Simulation summary

## tetragonal PdCoSi in #129
MACE-MPA-0 (machine-learned potential) results
B0: 164 GPa

## CaPb4S5 in I4/m
PET-OMat-S (machine-learned potential) results
heat of formation: -0.86 eV/atom

## monoclinic Ru₂LiNaO₆ in #5
PBEsol results
cell volume per atom: 11.1 Å³/atom

## orthorhombic Zn₃BeTeS₃ in #38
BEEF-vdW results
heat of formation: -0.75 eV/atom

## orthorhombic FeRhCaAsP in #44
mBEEF results
DOS near EF (about ±0.2 eV): 0.378 states/eV per atom

## triclinic Au₈SiGe₃S₁₂ in #1
PBEsol results
heat of formation: -0.15 eV/atom

## tetragonal Co₅Y₂P₂ in #123
PET-OMat-S (machine-learned potential) results
lowest optical-branch frequency at the BZ center (negative for an imaginary mode): 108.3 cm-1

## monoclinic YSrF₅ in #15
PBEsol results
heat of formation: -4.09 eV/atom

## monoclinic C₆H₄Br₂S in #14
RS-DDH results
calculated lowest direct band-gap energy E_dir: 4.627 eV

## hexagonal V₄C₂SnPb in #187
MACE-MPA-0 (machine-learned potential) results
stiffness matrix element C44: 28.60 GPa
Poisson's ratio (Voigt–Reuss–Hill average): 0.318
polycrystalline longitudinal elastic wave velocity vl: 4.826 km/s
polycrystalline shear wave velocity: 2.492 km/s
θD^el: 344.2 K

## rhombohedral Pb₃MgSe₂Te₂ in #160
PBEsol results
directionally averaged hole effective mass (harmonic mean): 0.145 m_0

## monoclinic Ti₂HfSe₆ in #12
r2SCAN results
cell volume per atom: 24.3 Å³/atom

## monoclinic CuLiRbP in #11
PBEsol results
calculated lowest direct band-gap energy E_dir: 0.729 eV

## tetragonal Au₆CrHf in #123
MACE-MPA-0 (machine-learned potential) results
remark: not the ground state
stiffness matrix element C44: 35.88 GPa
Poisson's ratio (Voigt–Reuss–Hill average): 0.411
polycrystalline longitudinal elastic wave velocity vl: 3.179 km/s
polycrystalline shear wave velocity: 1.234 km/s
θD^el: 158.3 K

## hexagonal Co₆BGa₂ in #189, non-spin-polarized
LDA results
DOS near EF (about ±0.2 eV): 1.766 states/eV per atom

## orthorhombic discandium trisulfide in #70, 0.5 GPa
LDA results
calculated lowest direct band-gap energy E_dir: 0.882 eV
lab value: Sc2S3 (Fddd) at ambient pressure: band gap 2.53 eV (powder, diffuse reflection spectroscopy)

## trigonal CrAgRb₂I₆ in #164
r2SCAN results
heat of formation: -1.13 eV/atom

## tetragonal ordered Cd₀.₈Zn₀.₂S in #119
AM05 results
remark: doubtful: it includes the strain energy of another functional's geometry
heat of formation: -0.60 eV/atom

## WOBr4 in I4, -0.75% biaxial strain in the (001) plane
LDA results
remark: doubtful
cell volume per atom: 23.2 Å³/atom

## tetragonal CoMn₃Y₂Ge₄ in #115
r2SCAN results
heat of formation: -0.58 eV/atom

## Cd3ZnSeTe3 in P3m1
PBEsol results
heat of formation: -0.41 eV/atom

## rhombohedral BiGaCdTe in #160
LDA results
DOS near EF (about ±0.2 eV): 0.046 states/eV per atom

## orthorhombic GaPd₄La in #65
r2SCAN results
cell volume per atom: 18.2 Å³/atom

## trigonal Bi₃Al₂Ga in #156
PET-OMat-S (machine-learned potential) results
shear modulus (VRH average): 20.46 GPa
polycrystalline Young's modulus (Hill): 51.80 GPa
stiffness matrix element C11: 65.55 GPa
stiffness matrix element C12: 25.29 GPa
stiffness matrix element C13: 18.18 GPa
stiffness matrix element C33: 77.84 GPa